DFT results

[PBE] KBeAs (space group P63/mmc, #194): volume = 23.1 Å3/atom
[r2SCAN] NiMn(PO4)2 (space group C2/m, #12): volume = 10.2 Å3/atom
[r2SCAN] Li2AgSn2 (space group I41/amd, #141): E_f = -0.33 eV/atom
[r2SCAN] K2NiSb2 (space group Cmcm, #63): density ρ = 3.77 g/cc, ΔE vs. competing phases = 136 meV atom⁻¹, cohesive energy = 2.62 eV/atom, DOS at the Fermi level = 0.55 per eV per atom
[r2SCAN+U] ilmenite-type MgMnO3: density ρ = 4.37 g/cc, ΔE vs. competing phases = -17 meV atom⁻¹
[r2SCAN+rVV10] Pb2GaNbO6 (space group Cm): volume = 13.0 Å3/atom
[r2SCANh] beta-manganese(II) sulfide (space group F-43m, #216): volume = 21.8 Å3/atom; vs measured: volume 21.95 Å³/atom (diffraction)
[r2SCAN] K3AsS4 (potassium thioarsenate) (space group I-43m, #217): E_f = -1.02 eV/atom
[r2SCAN] pyrite-type nickel diselenide: E_f = -0.33 eV/atom; vs measured: formation enthalpy -108.78 kJ/mol
[r2SCAN] Li2MgAu (space group F-43m, #216): volume = 16.5 Å3/atom
[r2SCAN] MgNbB3H (space group Cmcm, #63), no spin: volume = 9.8 Å3/atom
[r2SCAN+D4] HfTeSe (space group P3m1, #156): computed energy gap = 0.11 eV
[r2SCAN] chalcopyrite-type copper iron selenide: density ρ = 5.46 g/cc, cohesive energy = 3.76 eV/atom; vs measured: density 5.45 g/cm³ (eskebornite, X-ray density)
[r2SCAN+U] wüstite (ferrous oxide), no spin: computed minimum direct band gap = 2.65 eV
[PBE] ErNi2B2 (space group C2/c, #15): volume = 12.2 Å3/atom
[HSE06+D3] CuPt3O6 (space group Cmmm, #65): computed minimum direct band gap = 0.20 eV, density ρ = 11.45 g/cc